## (100) Cs2BaPbV2O8 surface in P21
r²SCAN results
ionization energy: 5.21 eV

## La2Si2N4S in P21
PBEsol results
net magnetic moment: 0.00 μB/atom

## CoB in Pnma
r²SCAN results
bulk modulus: 326 GPa

## marcasite FeS2 in Pnnm, temperature: 600, doping: 21
r²SCAN's bands with HSE06's correction to the gap (with spin-orbit coupling) results
computed band gap with spin-orbit coupling, negative for an overlap: 2.22 eV

## ScNb3O6 in R-3c
HSE06 results
formation energy: -2.83 eV/atom

## ordered Ba0.5Sr0.5ZrSe0.5S2.5 in P21/m
r²SCANh results
computed band gap: 1.56 eV

## Nb6InSb in Pm-3
r²SCAN results
bulk modulus: 169 GPa

## Rh3Ir5Sb8Se6S2 in R3
r²SCAN results
volume: 19.8 Å³/atom

## K2CuV2O7 in P-421m
r²SCAN+U results
remark: the magnetic order is undecided
net magnetic moment: 0.08 μB/atom

## ordered RbInTe0.5S1.5 in C2/c
HSE06 results
computed least direct gap: 2.67 eV

## Sr3Pb2Ti6SnO18 in Amm2
HSEsol results
density: 6.30 g/cm³
energy above competing phases: 37 meV/atom

## L-SbOF in Pnma
HSE06 results
volume: 18.0 Å³/atom
experimental value: volume 16.62 Å³/atom (diffraction)

## LiCaCuSiS4 in Pc
DD-RSH-CAM with spin-orbit coupling results
computed band gap: 4.61 eV

## CoTi2NbS6 in R-3
r²SCAN results
net magnetic moment: 0.07 μB/atom

## LiYF4 in I41/amd, temperature: 300
Boltzmann equation in the hybrid HSE06 results
mean lattice thermal conductivity in HSE06 at 300 K: 4.6 W/(m K)
lattice thermal conductivity in its worst direction at 300 K by the Boltzmann equation in HSE06: 4.00 W/(m K)
ratio of the best direction's lattice thermal conductivity to the worst's at 300 K by the Boltzmann equation in HSE06: 1.22
mean width of the phonons, as a share of their frequency, at 300 K by the Boltzmann equation in HSE06: 3.70 %
share of the lattice thermal conductivity that is tunnelling between modes at 300 K by the Boltzmann equation in HSE06: 12.00 %
experimental value: LiYF4 (scheelite, I41/a): thermal conductivity 6 W/(m K) (300 K)

## Zr3Tl in Pm-3m
r²SCAN+rVV10 results
bulk modulus: 104 GPa

## YRu3B2 in P6/mmm
PBEsol results
density: 8.91 g/cm³
energy above competing phases: -8 meV/atom
states at Fermi level: 0.58 per eV per atom

## LiN in Pnma
r²SCAN results
shear modulus: 51 GPa
Young's modulus: 123 GPa

## NaAu3Hf2O6 in C2/m
HSE06 results
computed band gap: 2.93 eV

## Y2Co3Al9 in Cmcm
PBEsol results
logarithmic mean energy of the phonons that couple: 24.0 meV
product of λ and the phonons' mean square energy: 230 meV²

## (10-11) TiSn surface in P63/mmc
r²SCAN results
work function: 4.37 eV

## NiRh2Be6 in P-3m1
r²SCAN results
net magnetic moment: 0.00 μB/atom

## Li2Te in P4/nmm
HSE06 results
volume: 21.2 Å³/atom
experimental value: Li2Te (Fm-3m): volume 22.93 Å³/atom (diffraction)

## Mg3GaN in Pm-3m
PBEsol results
density: 3.36 g/cm³
energy above competing phases: 72 meV/atom
states at Fermi level: 0.30 per eV per atom

## (0001) ordered Bi2Te1.5S1.5 surface in R3m
r²SCAN+rVV10 results
surface energy: 0.16 J/m2

## CuPt-ordered GaAs0.5P0.5 in R3m
G0W0 with spin-orbit coupling results
computed band gap: 1.95 eV
experimental value: GaAs0.5P0.5 (alloy, F-43m): band gap 2.0 eV (300 K)

## ordered Ga0.5Al0.5N in P3m1, temperature: 300, grain: 20
r²SCAN results
lattice thermal conductivity along c at 300 K by the Boltzmann equation in r2SCAN: 135.55 W/(m K)

## RbFeO2 in P212121
r²SCAN+U results
net magnetic moment: 0.00 μB/atom

## (010) NaScTi15O32 surface in Pmm2
r²SCAN results
remark: perhaps lowered by a distortion
surface energy: 0.42 J/m2

## Zn3Te2S in Cc
r²SCANh results
computed band gap: 2.37 eV

## MoRu3Si4 in R3
r²SCAN results
net magnetic moment: 0.00 μB/atom

## K3MoO4 in P21/c
r²SCAN+U results
formation energy: -1.97 eV/atom